Simulation summary

1. NbFeNi2 (I4/mmm): GGA-PBEsol bulk modulus 220 GPa
2. Cu2ZnSiSe4 (Pmn21), As substituting for Cu, 1 in 8: r²SCAN unit-cell parameter a 7.750 Å, lattice parameter b 6.903 Å, length of lattice vector c 6.508 Å, volume change per atom 2.971 %
3. Pt2NiCuAl6 (Cm): HSE (remark: doubtful: it includes the strain energy of another functional's geometry) E_f -0.8 eV/atom
4. Ra2Sn (Fm-3m), (111) face, 4.9 Å slab: r²SCAN conduction band minimum below the vacuum level 2.0 eV
5. In3PAsSb (Pm), Te_As (site 1 of 2), 1-in-4 replacement: GGA-PBEsol (remark: doubtful) substitutional energy 0.2 eV
6. Sr2Au6AgZn (C2/m), neutral H interstitial, 30-atom cell, from the pure elements: HSE (remark: doubtful: it includes the strain energy of another functional's geometry) defect formation energy 0.4 eV
7. Sc4GaAl3N8 (Cm), neutral H interstitial, 32-atom cell, from the pure elements: LDA (remark: doubtful: it includes the strain energy of another functional's geometry) defect formation energy 1.3 eV
8. RhSn4 (C2/m), Rh_Sn (q = 0), supercell of 30 atoms: LAK electronic density of states near the Fermi level (within about 0.4 eV) 0.386 states/eV per atom
9. TiIr6Rh (Fm-3m), Au_Rh, 1-in-4 replacement: MACE-MPA-0 (machine-learned potential) substitutional energy 1.7 eV
10. Ga2Se2Te (I4_1md), Al_Ga, 12.5% Al-doped: r²SCAN calculated width of the largest electronic gap close to E_F 2.085 eV, calculated energy separation between the highest filled and lowest empty states 2.085 eV
11. Bi2Sb4Se4Te5 (P1), Se_Sb (q = 0) (site 2 of 4), supercell of 30 atoms: HSE06+D3(BJ) (remark: doubtful) total magnetic moment per cell 0.250 Bohr magnetons, max. atomic spin moment m_s 0.043 Bohr magnetons
12. MgFe2 (P63/mmc), (10-10) surface, 4.1 Å film: WC total magnetic moment per atom 1.7 μB/atom
13. PdPtNiTe6 (P312): vdW-DF-cx (remark: doubtful: it includes the strain energy of another functional's geometry) enthalpy of mixing ΔH_mix from the P-31m end members Pd2NiTe6 and Pt2NiTe6 1.585 meV per atom
14. BaH2O7Cl2 (C2/c): vdW-DF3-opt1 calculated width of the largest electronic gap close to E_F 4.936 eV, calculated energy separation between the highest filled and lowest empty states 4.936 eV
15. Ru (R-3m), (0001) face, 10.7 Å slab: HISS calculated band gap E_g 0.0 eV [measured: bulk Ru (P63/mmc): band gap 0 eV (a metal, no gap)]
16. Sc3RhNi2Sn3 (P-62m), (10-10) face, 6.3 Å slab: r²SCAN surface energy γ 1.6 J/m^2